First-principles data

Formula, Space group, Case, Theory, Remark, Result, measured
Al8In7Cu16AsSe16S16, "P1, no. 1", -, r2SCANh, -, formation enthalpy -0.7 eV per atom, -
rock-salt SrSe, Fm-3m, -, r2SCAN+rVV10, -, volume 30 Å³/atom, volume 30.23 Å³/atom (diffraction)
Tl2SeO4, Pnma, (103) surface, r2SCAN+rVV10, -, surface formation energy 0.3 J/m^2, -
CoYPO, "P4/nmm, no. 129", -, r²SCAN, -, K_0 119 GPa, -
Al5Co6Fe, "P-3m1, no. 164", -, r²SCAN, -, transport spin polarisation P_t (negative for minority spin) 0.00 %; smallest principal plasma frequency 0.40 eV; intraband plasma frequency maximised over crystal directions 3.65 eV; resistivity–mean free path product 21.2 10⁻¹⁶ Ω m²; ρλ along the best axis 14.3 10⁻¹⁶ Ω m²; ρλ along the worst axis 513.7 10⁻¹⁶ Ω m², -
(314) Hg3Ca4Sb surface, "I4/mmm, no. 139", -, r²SCAN, -, surface formation energy 0.7 J/m^2, -
YPaO4, I41/amd, -, r²SCAN, -, volume 13 Å³/atom, -
Ag3YCl6, "C2/m, no. 12", -, PBE0, -, electronic band gap at the PBE0 level 4.40 eV, -
GaZnNi, "Pnma, no. 62", -, r²SCAN, -, shear modulus μ 51 GPa; modulus of elasticity in tension 136 GPa, -
LaCuI, C2/m, -, r2SCAN+rVV10, -, formation enthalpy -0.9 eV per atom, -
(210) GaRhHf surface, "Pnma, no. 62", -, the study of adsorption in HSE06+D4 (starting from r2SCAN's structures), -, "O* adsorption energy ΔE_ads (hybrid DFT, HSE06+D4) -1.833 eV", -
In2Se5, C2, -, r2SCAN+rVV10, -, calculated electronic band gap 1.4 eV, -
V16Zn15CaO48, "P1, no. 1", -, r2SCAN+U, -, crystal density 4.97 g/cm^3; energy above the convex hull of competing phases 39 meV per atom, -
OsTi15S32, "C2/m, no. 12", -, r2SCANh, -, volume 20 Å³/atom, -
SbAsSe3, "Pnma, no. 62", -, HSE06+D3, -, volume 24 Å³/atom, -
(110) Sc5SbTe4 surface, "I4/m, no. 87", -, r²SCAN, -, r2SCAN molecular adsorption energy of H2 -0.23 eV, -
In2AgAsS2, "Cc, no. 9", -, r2SCAN+rVV10, -, volume 26 Å³/atom, -
Ir2Ni3, "C2/m, no. 12", -, r²SCAN, -, volume 12 Å³/atom, -
V2ZrCaO8, "C2/c, no. 15", -, HSE06, -, calculated E_g (direct) 4.24 eV, -
(114) PbIn2ZnP4 surface, "I-42m, no. 121", -, r²SCAN, may be polar, surface formation energy 0.7 J/m^2, -
Zn6Ba2Si3, "P-62m, no. 189", -, r²SCAN, -, K_0 58 GPa, -
LaCaN4, "P4/mmm, no. 123", -, r2SCAN+rVV10, -, K_0 112 GPa, -
Ca5Sb3, "P63/mcm, no. 193", -, r²SCAN, -, K_0 39 GPa, -
SnCdF6, "R-3, no. 148", -, r2SCAN+rVV10, -, crystal density 5.06 g/cm^3; energy above the convex hull of competing phases -58 meV per atom; E_coh 3.94 eV per atom, -
RhGdTe, "Pnma, no. 62", -, HSE06, -, calculated electronic band gap 0.0 eV, -
Al8Ni4Ti12MgC4, "F-43m, no. 216", no spin, r²SCAN, -, formation enthalpy -0.6 eV per atom, -
Ca2AsI, R-3m, -, r²SCAN, -, crystal density 3.77 g/cm^3; energy above the convex hull of competing phases -45 meV per atom; E_coh 3.72 eV per atom, -
(102) SnLaO surface, "P4/nmm, no. 129", -, r²SCAN, -, r2SCAN molecular adsorption energy of H2 -0.15 eV, -
GeTe2, "I-42d, no. 122", -, G0W0 from r2SCAN, -, calculated electronic energy gap E_g in the G0W0 approximation 0.96 eV, "GeTe2 (phase not stated): optical gap 0.82 eV (film, annealed at 100 °C, partly crystallised, Tauc plot)"
(101) ScO surface, "Pmmn, no. 59", -, GGA-PBEsol, -, E_vac − E_F 3.3 eV, -
CuLaSrSe3, "Pnma, no. 62", -, r²SCAN, -, volume 27 Å³/atom, -
(10-17) ordered Hf0.8Ti0.2N surface, "R-3m, no. 166", -, r²SCAN, -, E_vac − E_F 2.8 eV, -